When WReS4 (P-6m2) is calculated with rev-vdW-DF2, the atomic volume is 17.8 Å³ per atom.
We ran PBE+U on orthorhombic Co3Eu3Ga (Cmcm) and found that its highest spin moment of any atom is 6.820 Bohr magnetons.
We ran HSE06@PBE on rhombohedral Al2GaInO6 (R3) (+4.5% strain along [1-100], no Poisson relaxation) and found that its theoretical minimum direct energy gap is 4.219 eV.
We ran PBE0@PBE on MgZn3O4 (P3m1) and found that its theoretical minimum direct energy gap is 3.558 eV. Experiment gives Mg0.25Zn0.75O (alloy, wurtzite, P63mc) a band gap of 3.8 eV (film, 300 K, optical absorption).
When a 2D slab of Se4SnV is calculated with vdW-DF-cx, the workfunction is 5.46 eV.
When tetragonal CrSi2 (I4/mmm) is calculated with DFT-PBE, the θ_D^el is 835.8 K. When CrSi2 (P6222) is measured, the Debye temperature is 793 K (single crystal, from elastic constants, from the single-crystal elastic constants of Nakamura).
When marcasite-type As2Ru is calculated with DFT (LDA), the cell length a is 5.406 angstrom, the lattice parameter b is 6.141 angstrom, the c lattice constant is 2.954 angstrom, the density is 8.498 g cm⁻³ and the average nearest-neighbor distance is 2.423 angstrom. As measured, it has a = 5.428, b = 6.183, c = 2.969 Å (diffraction, on the paper's own axes) and a density of 8.25 g/cm³ (marcasite, from X-ray cell).
We ran PBE+D3(BJ) on trigonal As2ClITe2 (P3m1) and found that its atomic volume is 28.5 Å³ per atom.
When tetragonal Ba2O6TiZr (P4mm) is calculated with MACE-MPA-0+D3(BJ) (machine-learned potential), the atomic volume is 14.1 Å³ per atom.
When FeCo3O8 (R-3) is calculated with DFT-PBE, the atomic volume is 8.2 Å³ per atom.
We ran DFT-PBEsol on tetragonal Hf2NbO8Zr (P-4m2) ((001) in-plane biaxial strain of -1.2%) (remark: doubtful: the average over energy may be far from the value at the Fermi level itself, and can even change the other way) and found that its density of states within about 0.4 eV of the Fermi energy is 0.267 states/eV per atom.
When hexagonal Br3I3La2 (P-6) is calculated with DFT-PBEsol, the orientationally averaged effective hole mass (harmonic average) is 0.681 mₑ, the modulus of rigidity (Hill average) is 14.78 GPa, the Hill Young's modulus E_H is 37.72 GPa, the elastic tensor component C11 is 39.91 GPa and the elastic tensor component C12 is 13.79 GPa.